First-principles data

At the r²SCAN level, CaCuP (P6_3/mmc) shows a density of states within about 0.2 eV of the Fermi level of 0.106 states/eV per atom.
At the TM level, Zr3Sc3Ru2Au4 (I4/mmm) shows a formation energy of -0.60 eV/atom.
At the PBEsol level, Sn2CP4 (Aea2) shows a formation energy of 0.42 eV/atom.
At the r²SCAN level, Ag3NbS2TeSe (Cm) (+1% biaxial strain in the (001) plane) (remark: without LO-TO splitting) shows a highest zone-center phonon of 393 cm-1.
According to r²SCAN, MgLaCu2Ge2 (P-3m1) has a density of states within about 0.2 eV of the Fermi level of 0.363 states/eV per atom, a Drude plasma energy (mean over directions) of 4.476 eV, a Drude plasma energy (in the basal plane) of 4.378 eV, a Drude plasma energy (along c) of 4.665 eV, a resistivity times mean free path, ρλ (mean over directions) of 16.10 10⁻¹⁶ Ω m² and a resistivity times mean free path, ρλ (in the basal plane) of 16.84 10⁻¹⁶ Ω m².
According to r²SCAN, ordered Mg0.25Zn0.75O (Cmmm) has a mean lattice thermal conductivity at 300 K of 9.942 W/(m K) and a mean lattice thermal conductivity at 300 K with a single isotope of each element of 10.06 W/(m K).
According to PBEsol, Mn2GaSi (P4/mmm) has a volume of 11.9 Å³/atom.
At the PET-OMAD-S (machine-learned potential) level, BiSbTe3 (P2_1/m) shows a formation energy of -0.13 eV/atom.
At the PBE0 level, CaBeZn2O4 (I-42m) shows a calculated band gap of 4.64 eV.
According to PBEsol, InGaO3 (R3c) (+1.5% (0001) biaxial strain) has an energy relative to the unstrained cell of 5.910 meV/atom and a mean in-plane stress, positive in tension of 5.642 GPa.
Experiment gives unstrained BaMn2Sb2 (tetragonal ThCr2Si2-type, I4/mmm) a = 4.397, c = 14.33 Å (single crystal, 300 K, single-crystal XRD). At the PBEsol level, BaMn2Sb2 (I4/mmm) (uniaxial [100] strain of +1%) (remark: not the ground state) shows a lattice constant c of 12.47 Å, a density of 6.581 g/cm³, a mean distance to the nearest neighbour of 2.831 Å, a shortest distance from Sb to its first shell of neighbours of 2.645 Å, a longest distance from Sb to its first shell of neighbours of 2.648 Å and a mean transverse strain of -0.382 %.
Experimentally, LaAlO3 (R-3c) has a refractive index of 2 (single crystal, at 611 nm). Experimentally, LaAlO3 (perovskite, R-3c) has an electronic permittivity of 4.51 (single crystal, FTIR reflectivity with factorized TO-LO fit). At the r²SCAN level, LaAlO3 (LAO) (Imma) shows a lowest optical phonon at the zone centre (negative if imaginary) of 17.92 cm⁻¹, a mean electronic relative permittivity of 4.398 and a long-wavelength refractive index (mean over directions) of 2.097.